Simulation summary

When InAl3NAs3 (space group P3m1) is calculated with MS-B86bl, the volume is 21.3 Å³/atom.

We ran PET-OMAD-S (machine-learned potential) on CaAu<sub>4</sub>Pt<sub>2</sub> (space group I4/mmm) and found that its volume is 18.1 Å³/atom.

We ran DFT (r2SCAN) on Fe<sub>3</sub>As (space group Pm-3m) and found that its volume is 12.7 Å³/atom.

When C14H18Au2Cl4N2 (space group C2/m) (+0.75% biaxial strain in the (001) plane) is calculated with PET-OMat-S+D3(BJ) (machine-learned potential), the volume is 11.4 Å³/atom. As measured, unstrained C14H18Au2Cl4N2 (C2/m) has a volume of 11.88 Å³/atom (298 K, diffraction).